Crystal; Space group; Functional; Volume per atom [Å³/atom]; observed
WN; P6_3/mmc; r2SCAN; 10.1; WN (P-6m2): volume 10.23 Å³/atom (diffraction)